Within r2SCAN+rVV10, CsScBrCl2 (space group Cmcm) is found to have a cell volume per atom of 29.2 A^3/atom.
K4S3Cl2 (space group Pnma, no. 62) was studied in r2SCAN+rVV10, where its cell volume per atom equals 28.4 A^3/atom.
Tm2AlGe3 (space group Pnma) was studied in r²SCAN, where its cell volume per atom equals 20.2 A^3/atom.
Within r²SCAN, CdHf(CN2)3 (space group P-6c2) is found to have a cell volume per atom of 14.8 A^3/atom.
NiCoF6 (space group P-1, no. 2) was studied in r2SCAN+U, where its cell volume per atom equals 11.3 A^3/atom.
Within r²SCAN, Sn2NbS2 (space group R3m, no. 160) is found to have a cell volume per atom of 22.2 A^3/atom.
YCu2Ag3 (space group P6/mmm, no. 191) was studied in r²SCAN, where its cell volume per atom equals 18.1 A^3/atom.
Within r²SCAN, LiYSi (space group P-62m, no. 189) is found to have a cell volume per atom of 20.2 A^3/atom.
KNi3HgS2 (space group R-3m, no. 166) was studied in r²SCAN, where its cell volume per atom equals 20.8 A^3/atom.
Experimentally, K4BeAs2 (R-3m) has a volume of 34.33 Å³/atom (diffraction). K4BeAs2 (space group R-3m, no. 166) was studied in r2SCAN+rVV10, where its cell volume per atom equals 33.7 A^3/atom.
Within r²SCAN, FeCu3 (space group P4/mmm, no. 123) is found to have a cell volume per atom of 11.8 A^3/atom.
Pd2AgH2 (space group I4/mmm, no. 139) was studied in r²SCAN, where its cell volume per atom equals 10.4 A^3/atom.
Within r²SCAN, Hf4N3 (space group R-3m) is found to have a cell volume per atom of 13.2 A^3/atom.
Within r²SCAN, YScRu2Rh2 (space group Imm2) is found to have a cell volume per atom of 17.0 A^3/atom.
NaGe2Si4 (space group Cmcm, no. 63) was studied in r2SCAN+rVV10, where its cell volume per atom equals 19.8 A^3/atom.
Ba5Nb2Pd4 (space group P4/mmm) was studied in PBEsol, where its cell volume per atom equals 33.0 A^3/atom.